First-principles data

formula	symmetry	case	theory	result	measured
Ag1 Al1 Cu1 Ni1	F-43m	-	WC	density of states within about 0.2 eV of the Fermi level 0.429 states/eV per atom; mean Fermi velocity 8.015 10⁵ m/s	-
C2 Ga1 Sn1	R-3m	at 7.5 GPa	PBEsol	density of states within about 0.2 eV of the Fermi level 0.429 states/eV per atom; mean Fermi velocity 6.462 10⁵ m/s	-
Au	Fm-3m	-	optB86b-vdW	density of states within about 0.2 eV of the Fermi level 0.288 states/eV per atom; mean Fermi velocity 13.35 10⁵ m/s; shear modulus (Hill average) 21.59 GPa; Young's modulus (Hill average) 61.97 GPa; elastic constant C11 174.8 GPa; elastic constant C12 151.0 GPa	shear modulus 28 GPa (hard), Young's modulus 79 GPa (fcc), C11 192.5 GPa (single crystal, 300 K), C12 163.8 GPa (fcc, single crystal, 298 K, adiabatic)
Ag1 Au1 Sn8	C222	-	PW91	density of states within about 0.2 eV of the Fermi level 0.487 states/eV per atom	-